Se<sub>2</sub>SnSr (R-3m) | PBE0@PBE | theoretical band gap E<sub>g</sub> 2.25 eV
CuPt-ordered InGaSb2 (R3m), at 2 GPa | B3LYP | theoretical band gap E<sub>g</sub> 0.55 eV [experiment: Ga0.5In0.5Sb (alloy, F-43m) at ambient pressure: band gap = 0.43 eV]
hexagonal CdTe, under biaxial strain of +0.5% in the (0001) plane | DFT-LDA | theoretical band gap E<sub>g</sub> 0.53 eV [experiment: CdTe (P63mc): band gap = 1.47 eV (film, UV-Vis absorption)]
BN (Fmm2), uniaxially strained by -1% along [010] | PBE0 | theoretical band gap E<sub>g</sub> 5.40 eV [experiment: unstrained BN (hexagonal, P63/mmc): band gap = 6.0 eV]
CdMgCl4 (I-4) | HSE06@PBE | theoretical band gap E<sub>g</sub> 5.46 eV
cubic perovskite AlLaO<sub>3</sub> | GW (G0W0@PBEsol) | theoretical band gap E<sub>g</sub> 4.87 eV [experiment: AlLaO3 (perovskite, R-3c): band gap = 5.6 eV]
BeF<sub>4</sub>Ge (Pnma) | DFT-LDA | theoretical band gap E<sub>g</sub> 5.11 eV
ordered In<sub>0.8</sub>Al<sub>0.2</sub>P (R3m), uniaxially strained by -2% along [0001] | r2SCAN+rVV10 | theoretical band gap E<sub>g</sub> 1.53 eV [experiment: In0.8Al0.2P (P63mc): band gap = 1.8 eV (nanostructure, 300 K, broad cathodoluminescence peak assigned to the shell)]
Zr2TiPtSi4 (Pm) | DFT (PBE) | theoretical band gap E<sub>g</sub> 0.00 eV
ordered Ge<sub>0.4</sub>Si<sub>0.6</sub> (R3m) | GFN1-xTB (tight binding) | theoretical band gap E<sub>g</sub> 0.21 eV
N<sub>2</sub>SiZn (R3m), 9 GPa | HSE06@PBE | theoretical band gap E<sub>g</sub> 2.38 eV
ordered Ba<sub>0.5</sub>Ca<sub>0.5</sub>ZrO<sub>3</sub> (P4/mmm), 10 GPa | HSE06@PBE | theoretical band gap E<sub>g</sub> 5.20 eV